Computed values

Formula; Symmetry; System; Theory; Result; experiment
hexagonal Pd2Si; -; -0.75% axial strain in the [11-20] direction; SevenNet-0 (machine-learned potential); cell volume per atom 14.6 Å³ per atom; unstrained Pd2Si (P-62m): volume = 13.94 Å³/atom (diffraction)
ZnSnSeTe; Amm2; -; rVV10; cell volume per atom 28.5 Å³ per atom; -
Ga2Al2PSb3; C2; -; TM; ΔHf -0.13 eV/atom; -
AgAlSnS4; C2; -; HSEsol; calculated electronic band gap 1.97 eV; -